Simulation summary

GGA-PBEsol predicts that NbTi (Pmmn, no. 59) has a ρ of 6.796 g/cm³, an average nearest-neighbor distance of 2.704 Å, a lattice parameter a of 2.704 Å, a lattice parameter b of 4.703 Å, a cell length c of 5.410 Å and a mean distance between the niobium site and the 12 closest atoms of 2.928 Å.
rev-vdW-DF2 gives AlScB2N4 (P-6m2, no. 187) a ρ of 2.821 g/cm³, an average nearest-neighbor distance of 1.755 Å, a lattice parameter a of 3.040 Å, a cell length c of 11.00 Å and a mean distance between the scandium site and the 3 closest atoms of 1.755 Å.
GGA-PBEsol gives Sn2ZnCdO6 (R3, no. 146) (R3 ordering, 54% unlike pairs) a ρ of 6.914 g/cm³, an average nearest-neighbor distance of 2.043 Å, a lattice parameter a of 5.420 Å and a cell length c of 28.95 Å.
GGA-PBEsol predicts that ordered SnS0.5Se0.5 (P4/nmm, no. 129) has a ρ of 5.782 g/cm³, an average nearest-neighbor distance of 2.872 Å, a lattice parameter a of 4.138 Å, a cell length c of 11.69 Å and a mean distance between the tin site and the 6 closest atoms of 2.925 Å.
PBE+D3(BJ) predicts that ScNbS4 (P-6m2) has a ρ of 3.811 g/cm³, an average nearest-neighbor distance of 2.498 Å, a lattice parameter a of 3.520 Å, a cell length c of 10.81 Å and a mean distance between the sulfur site and the 3 closest atoms of 2.498 Å.
GGA-PBEsol predicts that Sn2Ag3Ni3 (Pmm2, no. 25) has a ρ of 10.01 g/cm³, an average nearest-neighbor distance of 2.657 Å, a lattice parameter a of 4.408 Å, a lattice parameter b of 5.589 Å, a cell length c of 4.962 Å and a mean distance between the silver site and the 12 closest atoms of 2.808 Å.
DFT-LDA gives VMoCo2As4 (P-6m2, no. 187) a ρ of 8.336 g/cm³, an average nearest-neighbor distance of 2.366 Å, a lattice parameter a of 3.386 Å, a cell length c of 11.33 Å and a mean distance between the arsenic site and the 6 closest atoms of 2.417 Å.
GGA-PBEsol predicts that sodium arsenide (P63/mmc, no. 194) has a ρ of 2.412 g/cm³, an average nearest-neighbor distance of 2.940 Å, a lattice parameter a of 5.046 Å, a cell length c of 8.984 Å and a mean distance between the arsenic site and the 11 closest atoms of 3.128 Å. Measurements on it find a density of 2.37 g/cm³ (X-ray density) and a = 5.1, c = 9 Å (DO18).
GGA-PBEsol predicts that HgNb2 (P63/mmc) has a ρ of 11.75 g/cm³, an average nearest-neighbor distance of 2.760 Å, a lattice parameter a of 4.741 Å, a cell length c of 5.610 Å and a mean distance between the mercury site and the 11 closest atoms of 2.934 Å.
GGA-PBEsol predicts that IrPdGeSi (Pm, no. 6) has a ρ of 11.06 g/cm³, an average nearest-neighbor distance of 2.439 Å, a lattice parameter a of 5.512 Å, a lattice parameter b of 3.543 Å, a cell length c of 6.140 Å and a cell angle beta (conventional cell) of 90.10 °.
DFT-LDA predicts that ordered Ge0.875Sn0.125 (P3m1, no. 156) has a ρ of 5.515 g/cm³, an average nearest-neighbor distance of 2.462 Å, a lattice parameter a of 4.045 Å, a cell length c of 13.32 Å and a mean distance between the tin site and the 4 closest atoms of 2.558 Å.
GGA-PBEsol predicts that nickel has a ρ of 9.401 g/cm³, an average nearest-neighbor distance of 2.448 Å, a lattice parameter a of 3.461 Å and a mean distance between the nickel site and the 12 closest atoms of 2.448 Å. Experimentally, Ni (Fm-3m) has a density of 8.9 g/cm³ (fcc, 298 K) and a = 3.524 Å (powder, standard reference value, from (222) reflection, X-ray diffraction).
GGA-PBEsol gives L12 PdFe3 a ρ of 9.207 g/cm³, an average nearest-neighbor distance of 2.595 Å, a lattice parameter a of 3.669 Å and a mean distance between the palladium site and the 12 closest atoms of 2.595 Å. Experiment gives PdFe3 (Pm-3m) a = 3.818 Å (diffraction).
GGA-PBEsol gives SnYb3O (Pm-3m, no. 221) a ρ of 10.74 g/cm³, an average nearest-neighbor distance of 2.522 Å, a lattice parameter a of 4.658 Å and a mean distance between the ytterbium site and the 2 closest atoms of 2.329 Å. Experimentally, SnYb3O (Pm-3m) has a = 4.837 Å (diffraction).
GGA-PBE gives Ru4AgPt (P4/mmm, no. 123) a ρ of 10.65 g/cm³, an average nearest-neighbor distance of 2.556 Å, a lattice parameter a of 4.329 Å, a cell length c of 5.884 Å and a mean distance between the ruthenium site and the 10 closest atoms of 2.861 Å.
r²SCAN gives Al2GaScN4 (P4/mmm, no. 123) a ρ of 4.938 g/cm³, an average nearest-neighbor distance of 2.036 Å, a lattice parameter a of 3.009 Å, a cell length c of 8.343 Å and a mean distance between the gallium site and the 6 closest atoms of 2.087 Å.
GGA-PBEsol gives Nb3Sr2BaO9 (P4/mmm, no. 123) a ρ of 6.191 g/cm³, an average nearest-neighbor distance of 2.178 Å, a lattice parameter a of 4.030 Å, a cell length c of 12.14 Å and a mean distance between the niobium site and the 6 closest atoms of 2.018 Å.
rev-vdW-DF2 predicts that PbHgS2 (P-6m2) has a ρ of 6.020 g/cm³, an average nearest-neighbor distance of 2.602 Å, a lattice parameter a of 4.180 Å, a cell length c of 17.20 Å and a mean distance between the mercury site and the 3 closest atoms of 2.464 Å.
GGA-PBEsol predicts that Sr2AsNbTe6 (P-3m1, no. 164) has a ρ of 6.015 g/cm³, an average nearest-neighbor distance of 2.976 Å, a lattice parameter a of 7.419 Å, a cell length c of 6.422 Å and a mean distance between the arsenic site and the 6 closest atoms of 2.799 Å.
GGA-PBE predicts that Mg2Hg2S3Se (R3m) has a ρ of 5.020 g/cm³, an average nearest-neighbor distance of 2.516 Å, a lattice parameter a of 4.198 Å, a cell length c of 40.64 Å and a mean distance between the magnesium site and the 4 closest atoms of 2.524 Å.
GGA-PBE predicts that BiInSrBaSe6 (F-43m, no. 216) has a ρ of 5.327 g/cm³, an average nearest-neighbor distance of 2.907 Å, a lattice parameter a of 10.84 Å and a mean distance between the indium site and the 6 closest atoms of 2.663 Å.
GGA-PBEsol predicts that Hg3S2Se (P3m1, no. 156) has a ρ of 7.734 g/cm³, a lattice parameter a of 4.221 Å and a mean distance between the mercury site and the 4 closest atoms of 2.588 Å.
GGA-PBEsol gives Y2GaScN4 (P-42m, no. 111) a ρ of 4.769 g/cm³, an average nearest-neighbor distance of 2.086 Å, a lattice parameter a of 5.021 Å, a cell length c of 4.814 Å and a mean distance between the yttrium site and the 4 closest atoms of 2.230 Å.
GGA-PBEsol gives FeCoS2 (Imm2) a ρ of 6.296 g/cm³, an average nearest-neighbor distance of 2.268 Å, a lattice parameter a of 3.292 Å, a lattice parameter b of 10.03 Å, a cell length c of 5.715 Å and a mean distance between the sulfur site and the 6 closest atoms of 2.279 Å.